Simulation summary

* HfMoSi₄C₆ [Pmm2]: MACE-MPA-0 (machine-learned potential) atomic volume 11.6 Å^3/atom
* intermetallic Ti₆HfNb₂In₃ [Cmmm], biaxially strained by +1.2% in the (001) plane: HSE06 hybrid DFT atomic volume 18.9 Å^3/atom
* NOCl (nitrosyl chloride) [P2₁/c], at a pressure of 6 GPa: r²SCAN+D3(BJ) atomic volume 14.8 Å^3/atom
* Ca₄Si₂Se₇S [Pm]: r2SCAN meta-GGA atomic volume 25.6 Å^3/atom
* Hf₃ZrTi₂Au₃Cu₃ [Cmm2], under uniaxial strain of +1.2% in the [001] direction: r2SCAN meta-GGA atomic volume 17.3 Å^3/atom
* zirconium niobium rhenium sulfide ZrNb₂ReS₈ [P3m1]: HSE06+D3(BJ) atomic volume 18.6 Å^3/atom
* magnesium mercury telluride Mg₃HgTe₄ [P4̄3m], at a pressure of 2 GPa: PBEsol+D3 atomic volume 31.9 Å^3/atom
* In3B2As5 [Imm2]: HSE06 hybrid DFT atomic volume 21.5 Å^3/atom
* Cd₃Be₄S₆Se [R3m]: optPBE-vdW atomic volume 19.7 Å^3/atom
* rubidium calcium magnesium fluoride Rb₂CaMgF₆ [Fm3̄m]: DFT-LDA atomic volume 14.6 Å^3/atom
* intermetallic HfNb₅ [Cmmm]: DFT (PBEsol) atomic volume 18.1 Å^3/atom
* intermetallic V₂CuAl [P4/mmm]: r2SCAN meta-GGA atomic volume 13.1 Å^3/atom
* InAlSn2 [P4/mmm]: r2SCAN meta-GGA atomic volume 24.7 Å^3/atom
* zirconium tin germanide Zr₄SnGe [Imma]: HISS atomic volume 21.4 Å^3/atom
* Sn₆Se₂TeS₃ [C2]: r2SCAN meta-GGA (remark: doubtful: the cells may differ in a second way, such as a distortion that only some of them made, so their differences needn't come from the stated change) atomic volume 27.5 Å^3/atom
* CaPdCu4 [F-43m]: DFT (PBEsol) atomic volume 14.1 Å^3/atom
* cadmium indium oxide Cd₂In₂O₅ [R3m]: MACE-MPA-0 (machine-learned potential) atomic volume 15.3 Å^3/atom
* magnesium mercury sulfide MgHgS₂ [Cm]: PBE0 atomic volume 22.2 Å^3/atom
* SnSi₂Ge₃ [P3m1], biaxially strained by -1% in the (0001) plane: r2SCAN meta-GGA atomic volume 23.3 Å^3/atom
* intermetallic Cs₄BeBi₂ [R3̄m]: SG4 atomic volume 50.9 Å^3/atom
* LiCa₂PO [P4/mmm]: DFT (PBEsol) atomic volume 16.9 Å^3/atom
* BaSiN₂ [I4̄2d]: TPSS atomic volume 14.5 Å^3/atom [measured: BaSiN2 (Cmce): volume = 15.09 Å³/atom (150 K, diffraction)]
* Mg4LaY [F-43m], -4.5% biaxial strain in the (110) plane: DFT (PBEsol) atomic volume 24.8 Å^3/atom
* strontium barium zinc nitride SrBaZnN₂ [I4mm]: SevenNet-l3i5 (machine-learned potential) atomic volume 21.5 Å^3/atom